Simulation summary

| compound | space group | system | theory | remark | result | measured |
|---|---|---|---|---|---|---|
| CdMgSSe | Pmm2 | - | HSE06+D3(BJ)-ATM+SOC | - | calculated E_gap 2.56 eV | - |
| ordered BiSbSe1.5Te1.5 | No. 160 | (0001)-plane biaxial strain: -3%, cell clamped out of plane | PBE+D3(BJ) | doubtful: the gap is so narrow that the bands may be inverted | conduction-band effective mass 0.12 mₑ | - |
| AgMo3 | Pm-3m | - | DFT (LDA) | without LO-TO splitting | highest-frequency Γ mode without LO–TO splitting 240 cm-1 | - |
| ordered Sc0.5Al0.5N | No. 156 | +2.4% [11-20] uniaxial strain | PET-OMAD-S+D3(BJ) (machine-learned potential) | - | mean atomic volume 12.0 A^3/atom | - |
| ordered AlP0.5As0.5 | No. 31 | - | DFT-PBEsol | - | transverse wave speed cT in a polycrystalline solid 3.725 km/s; θD from elastic constants 443.2 K | - |
| ordered MoSSe0.5Te0.5 | No. 156 | - | GW (G₀W₀@LDA) | doubtful | calculated Eg (direct) 1.660 eV | - |
| chalcopyrite lithium aluminum telluride | - | - | DFT-PBEsol | - | directional harmonic mean hole mass ⟨1/mh*⟩⁻¹ 0.395 mₑ | - |
| YScAl2N4 | No. 10 | (001) in-plane biaxial strain of -1.5% | SevenNet-0 (machine-learned potential) | - | ΔE vs. the undeformed cell 6.619 meV/atom; avg. in-plane stress (+ = tension) -6.603 GPa | - |
| W2CSi | No. 166 | - | PET-OMAD-S (machine-learned potential) | - | single-crystal elastic constant C11 288.1 GPa; single-crystal elastic constant C12 269.0 GPa; single-crystal elastic constant C13 201.2 GPa; single-crystal elastic constant C33 507.1 GPa; single-crystal elastic constant C44 -5.84 GPa | - |
| titanium orthosilicate | No. 113 | - | DFT-PBE | - | conduction-band effective mass 2.17 mₑ | - |
| GaB5P6 | No. 157 | - | DFT-PBEsol | - | conduction-band effective mass 0.30 mₑ | - |
| BiSbTe3 | - | sheet, -1% biaxial strain in its plane | MACE-MPA-0+D3(BJ) (machine-learned potential) | - | ΔE vs. the undeformed cell 1.424 meV/atom; mean in-plane 2D stress (positive = tensile) -0.721 N/m | - |
| TaS2 | - | sheet, +2% biaxial strain in its plane | DFT-PBE | - | DOS near EF (about ±0.2 eV) 0.571 states/eV per atom; mean in-plane 2D stress (positive = tensile) 2.127 N/m | - |
| NaYAsBr | No. 160 | (0001) in-plane biaxial strain of +2% | DFT-PBE | - | mean atomic volume 28.8 A^3/atom | - |
| TiSn3Se8 | No. 10 | - | DFT-PBE | - | DOS near EF (about ±0.4 eV) 0.332 states/eV per atom | - |
| YGaO3 | P63/mmc | - | MACE-MPA-0 (machine-learned potential) | - | lowest Γ-point phonon frequency excluding acoustic modes (imaginary reported as negative) 80.24 cm-1 | - |
| Ga2AlN3 | No. 15 | at the lattice parameters of Sc2AlN3 | DFT-PBEsol | - | conduction-band effective mass 0.24 mₑ | - |
| TiVW | No. 74 | - | PET-OMat-S (machine-learned potential) | - | enthalpy of formation 0.00 eV atom⁻¹ | - |
| MgCdNiO3 | No. 63 | - | DFT-PBEsol | - | enthalpy of formation -1.40 eV atom⁻¹ | - |
| TaNbN | Cm | +0.8% biaxial strain in the (001) plane | DFT-PBEsol | - | lattice constant a 5.303 Å; b-axis length 9.187 Å; lattice parameter c 4.899 Å; mass per unit volume 12.02 g/cm^3; average nearest-neighbor distance 2.145 Å; d_min(Ta–first shell) 2.136 Å | - |
| AuAg9In2 | No. 65 | - | PET-OMAD-S (machine-learned potential) | - | lowest Γ-point phonon frequency excluding acoustic modes (imaginary reported as negative) 45.22 cm-1 | - |
| Ag2NiSn | Pm | - | PET-OMat-S (machine-learned potential) | - | Voigt–Reuss–Hill shear modulus 19.86 GPa; Young's modulus (Voigt–Reuss–Hill average) 55.17 GPa | - |
| ReAg2Cl6 | R-3 | - | rSCAN | not the ground state | total magnetic moment per atom 0.33 Bohr magnetons per atom | - |
| ordered In0.5Ga0.5S | No. 123 | - | PW91 | - | enthalpy of formation -0.48 eV atom⁻¹ | - |
| In3Ga2AlN6 | P3m1 | +1% uniaxial strain along [0001] | PET-MAD-S 1.6+D3(BJ) (machine-learned potential) | - | mean atomic volume 13.2 A^3/atom | - |
| B4NP2As | Amm2 | at 4 GPa | DFT (r2SCAN) | - | mean atomic volume 10.5 A^3/atom | - |
| BaF2 | P-62m | - | HSE06@PBE | - | calculated Eg (direct) 8.594 eV | BaF2 (Fm-3m): smallest direct gap 11.0 eV (far-UV reflectance) |
| chromium disilicide | No. 181 | under uniaxial strain of +2.4% in the [0001] direction, other dimensions fixed | DFT-PBE | - | lowest Γ-point phonon frequency excluding acoustic modes (imaginary reported as negative) 200.2 cm-1 | - |
| L12 Fe3Pt | Pm-3m | at 3 GPa | DFT-PBE | - | lattice constant a 3.714 Å; mass per unit volume 11.75 g/cm^3; average nearest-neighbor distance 2.626 Å | Fe3Pt (Pm-3m) at ambient pressure: a = 3.72 Å |
| ordered Ge0.5Si0.5O2 | No. 65 | -1% [100] uniaxial strain | DFT (LDA) | - | mean atomic volume 8.3 A^3/atom | - |
| Ga2NAs | No. 156 | - | DFT-PBEsol | - | mean atomic volume 16.6 A^3/atom | - |
| YSc2AlN4 | I4/mmm | -3.6% uniaxial strain along [001] | DFT-PBE | - | ΔE vs. the undeformed cell 19.00 meV/atom; tension-positive uniaxial stress -15.28 GPa | - |